Simulation summary

TaCo₆Si₆ (No. 191), (10-11) facet, 10.9 Å film
functional: HISS
theoretical band gap: 0.0 eV

SrAsH (P21/m), (110) surface, 9.5 Å film
functional: r2SCAN+D3(BJ)+SOC
electron affinity: 2.5 eV

ZrTiMoIr (No. 216), neutral Mo_Ir center, 32-atom cell
functional: DFT-r2SCAN
density of states within about 0.4 eV of the Fermi level: 0.746 states/eV per atom

Sc₂IrAg (No. 225), (1 1 0) facet, 4.6 Å film
functional: DFT-HSE06
remark: doubtful: it includes the strain energy of another functional's geometry
surface energy: 1.3 J/m2

MgAgInSe₂S (No. 8)
functional: DFT-PBEsol
formation energy: -0.7 eV/atom

Mg4PdAl (I422), (100) surface, 16.8 Å film
functional: MS-B86bl
density of states within about 0.2 eV of the Fermi level: 0.438 states/eV per atom

CsBiN (C2/m), (110) surface, 9.2 Å film
functional: vdW-DF3-opt2
remark: doubtful
density of states within about 0.2 eV of the Fermi level: 0.391 states/eV per atom

Ca₃LaSn₁₂ (No. 123), neutral Sn_Ca center (site 2 of 2), 32-atom cell, from the pure elements
functional: r2SCAN+SOC
remark: doubtful: it includes the strain energy of another functional's geometry
formation energy: 2.7 eV

SmVO3 (Pnma)
functional: DFT-PBEsol
lattice constant a: 5.376 Å
lattice constant b: 7.608 Å
lattice constant c: 5.371 Å
density: 7.539 g/cm³
mean distance to the nearest neighbour: 2.026 Å
shortest distance between two atoms: 1.921 Å
observed: a = 3.89 Å (perovskite, pseudocubic cell, on the paper's own axes), density = 7.03 g/cm³ (perovskite, from unit-cell volume)

HgC₄N₂H₄Br₂ (No. 12), neutral V_C center, 26-atom cell
functional: DFT (LDA)
remark: doubtful: the cell's symmetry or starting geometry may have kept it from a lower structure
net spin moment of the cell: 2 μB

Rh2CuGe (Fm-3m), neutral Ge vacancy, 32-atom cell, from the pure elements
functional: DFT-r2SCAN
remark: doubtful
formation energy: 3.5 eV

V6RuPd (Pm-3), neutral Ru vacancy, 32-atom cell
functional: DFT-PBEsol
density of states within about 0.4 eV of the Fermi level: 1.134 states/eV per atom

CsAlTe₂ (No. 140), (1 0 0) facet, 4.5 Å film
functional: LAK
electron affinity: 2.4 eV

Ag₂GaSnSe₄ (No. 82)
functional: r2SCAN+D3(BJ)
density of states within about 0.4 eV of the Fermi level: 0.308 states/eV per atom

Ra₂CuPoO₆ (No. 225), neutral V_O center, 40-atom cell, from the pure elements
functional: DFT-PBEsol
remark: doubtful
formation energy: 0.5 eV

TiSn₃S₇Se (No. 160), neutral V_S center (site 2 of 3), 24-atom cell, from the pure elements
functional: SCAN+rVV10
remark: doubtful: it includes the strain energy of another functional's geometry
formation energy: 1.4 eV

magnesium metasilicate post-perovskite, Pd_Mg center, 1 in 12
functional: TASK
remark: doubtful
theoretical widest gap near the Fermi level: 3.985 eV
observed: undoped MgSiO3 (enstatite, Pbca): band gap = 8.8 eV (300 K, normal-incidence specular reflectance)

TaNb₂W₈ (No. 12), (0 0 1) facet, 13.7 Å film
functional: r2SCAN+rVV10
density of states within about 0.2 eV of the Fermi level: 0.662 states/eV per atom

MnFe₃ (No. 139), (1 0 0) facet, 5.1 Å film
functional: DFT-r2SCAN
remark: doubtful: it includes the strain energy of another functional's geometry
surface energy: 1.2 J/m2

Sc2Co3Pt (R-3m), neutral Pt-on-Co antisite, 24-atom cell
functional: DFT-PBEsol
mean outward shift of the defect site's first shell of neighbours: 0.046 Å
largest shift of a host atom: 0.107 Å

ScPd₅Ag₂ (No. 139), (1 0 0) facet, 8.0 Å film
functional: WC
work function: 4.5 eV

CrPd₄ (No. 87), (0 0 1) facet, 5.8 Å film
functional: HSEsol
remark: not the ground state
theoretical band gap: 0.0 eV

NiCu3 (P4/mmm), neutral Ni vacancy, 32-atom cell
functional: r2SCAN+rVV10
remark: doubtful: the cells may be in different spin or electronic states, so their differences needn't come from the stated change
density of states within about 0.4 eV of the Fermi level: 0.584 states/eV per atom

USi (uranium monosilicide) (No. 62)
functional: PBEsol+SOC
density of states within about 0.2 eV of the Fermi level: 2.341 states/eV per atom
largest spin moment on one atom: 0.937 μB
largest orbital moment on one atom, in size: 0.634 μB

In₃Ga₂AlN₆ (No. 3), neutral V_N center (next to 2 Ga and 2 In), 24-atom cell, from the pure elements
functional: PET-OMat-S+D3(BJ) (machine-learned potential)
formation energy: 1.9 eV

Cs₂Zn₂STe₂ (No. 12), (1 1 0) facet, 4.1 Å film
functional: DFT-HSE06
electron affinity: 1.3 eV

alpha-tungsten carbide, La_W center, 1 in 18
functional: DFT-PBEsol
substitution energy: 6.7 eV

MnSeF (P3m1)
functional: rVV10
formation energy: -1.2 eV/atom

Ru3Pd3Al4Ga2 (C2/m)
functional: DFT-PBEsol
formation energy: -0.7 eV/atom

C54 RuAl₂, Tc_Ru center, 1 in 8
functional: DFT-HSE06
theoretical widest gap near the Fermi level: 0.542 eV
theoretical gap between filled and empty levels: 0.000 eV
observed: undoped RuAl2 (Fddd): band gap = 0.3 eV (polycrystal, 95% dense, Arrhenius fit of resistivity above 500 K)

YScRhPt (No. 99), neutral Y_Sc center, 32-atom cell
functional: DFT-HSE06
density of states within about 0.4 eV of the Fermi level: 0.434 states/eV per atom

NaAg₂TlSe₂ (No. 164), (11-20) facet, 6.7 Å film
functional: DFT-HSE06
theoretical band gap: 1.5 eV